Computed values

Task: estimate the DFT-r2SCAN result for TlCuSe2 (I-42d, No. 122).
Answer: atomic volume 25.7 Å3/atom
As measured, TlCuSe2 (I-42d) has a volume of 24.81 Å³/atom (diffraction).

Task: estimate the DFT-PBE result for Cu3Be2B2S7 (C2, No. 5) (no spin).
Answer: atomic volume 14.8 Å3/atom

Q: What does DFT-PBE give for HoPt3 (Pm-3m, No. 221)?
A: The atomic volume is 17.3 Å3/atom.
As measured, it has a volume of 16.78 Å³/atom (diffraction).

Task: estimate the DFT-r2SCAN result for rutile VO2 (P42/mnm).
Answer: atomic volume 9.7 Å3/atom
Measurements on it find a volume of 9.77 Å³/atom (diffraction).

Q: What does DFT-HSE06 give for antifluorite Na2O?
A: The atomic volume is 13.9 Å3/atom.
In experiments on it, the volume is 14.25 Å³/atom (diffraction).

Task: estimate the DFT-r2SCAN result for LaOHSe (P4/nmm, No. 129).
Answer: atomic volume 19.5 Å3/atom

Task: estimate the DFT-r2SCAN result for LiScPtSn (F-43m, No. 216).
Answer: atomic volume 17.0 Å3/atom

Q: What does DFT-HSE06 give for CoTiAs2O6 (I-42d)?
A: The atomic volume is 14.6 Å3/atom.

Task: estimate the DFT-PBE result for ZrOsP (P-62m, No. 189) (no spin).
Answer: atomic volume 15.5 Å3/atom

Task: estimate the r²SCAN+U result for Li2NiPdF6 (I4/mmm, No. 139).
Answer: atomic volume 13.9 Å3/atom

Task: estimate the r²SCAN+D4 result for LuSBr (Pmmn, No. 59).
Answer: atomic volume 28.2 Å3/atom

Q: What does DFT-HSE06 give for CsAuSe (I4/mmm, No. 139)?
A: The atomic volume is 44.1 Å3/atom.
Measurements on CsAuSe (Cmcm) find a volume of 35.34 Å³/atom (diffraction).

Task: estimate the DFT-r2SCAN result for TaNb3Re3Os2 (I4mm, No. 107).
Answer: atomic volume 16.0 Å3/atom

Q: What does DFT-r2SCAN give for Ti3IrN (Pm-3m, No. 221)?
A: The atomic volume is 13.4 Å3/atom.

Task: estimate the r²SCAN+U+rVV10 result for FeBr2 (C2/m).
Answer: atomic volume 25.5 Å3/atom
Experimentally, FeBr2 (P-3m1) has a volume of 25.63 Å³/atom (293 K, diffraction).

Q: What does DFT-r2SCAN give for FeV2O6 (P42/mnm, No. 136)?
A: The atomic volume is 9.8 Å3/atom.

Q: What does DFT-r2SCAN give for UPt2Ge2 (P4/nmm, No. 129)?
A: The atomic volume is 18.8 Å3/atom.

Q: What does DFT-PBE give for K4Au7Ge2 (R-3m)?
A: The atomic volume is 27.5 Å3/atom.
When K4Au7Ge2 (R-3m) is measured, the volume is 25.47 Å³/atom (diffraction).

Q: What does DFT-r2SCAN give for CaSnO3 (Cmcm, No. 63)?
A: The atomic volume is 12.2 Å3/atom.
Measurements on CaSnO3 (Pm-3m) find a volume of 10.97 Å³/atom (diffraction).

Task: estimate the r²SCAN+rVV10 result for LaCu12Be (Fm-3c).
Answer: atomic volume 13.0 Å3/atom

Task: estimate the DFT-r2SCAN result for Na2Li2B2O5 (Cmcm, No. 63).
Answer: atomic volume 9.9 Å3/atom
In the lab, it shows a volume of 10.07 Å³/atom (296 K, diffraction).

Task: estimate the DFT-r2SCAN result for AuGaTe2 (I-42d).
Answer: atomic volume 30.1 Å3/atom

Q: What does DFT-PBE give for KCuPo (P63/mmc, No. 194)?
A: The atomic volume is 32.3 Å3/atom.

Q: What does DFT-PBEsol give for A15 Zr3Au (Pm-3n)?
A: The atomic volume is 20.2 Å3/atom.
Experimentally, Zr3Au (Pm-3n) has a volume of 20.64 Å³/atom (diffraction).

Q: What does DFT-r2SCAN give for SrMnGe (P4/nmm, No. 129) (no spin)?
A: The atomic volume is 24.0 Å3/atom.
Measurements on SrMnGe (P4/nmm) find a volume of 24.26 Å³/atom (diffraction).

Task: estimate the r²SCAN+rVV10 result for BaMn2F8 (P-1).
Answer: atomic volume 14.4 Å3/atom

Q: What does DFT-PBE give for Li2Mn3V2F12 (P312, No. 149)?
A: The atomic volume is 12.3 Å3/atom.

Q: What does r²SCAN+rVV10 give for Y2Pd3Te3 (Imm2, No. 44)?
A: The atomic volume is 25.4 Å3/atom.

Task: estimate the DFT-r2SCAN result for CsLi3Cl4 (Cmcm, No. 63).
Answer: atomic volume 23.1 Å3/atom

Q: What does DFT-PBE give for TiMnFe2Sb2 (Pmm2, No. 25)?
A: The atomic volume is 17.5 Å3/atom.

Task: estimate the r²SCAN+U result for FrMnF3 (P63/mmc).
Answer: atomic volume 18.1 Å3/atom

Task: estimate the DFT-r2SCAN result for PbF4 (I41/amd).
Answer: atomic volume 13.2 Å3/atom
As measured, PbF4 (I4/mmm) has a volume of 14.48 Å³/atom (diffraction).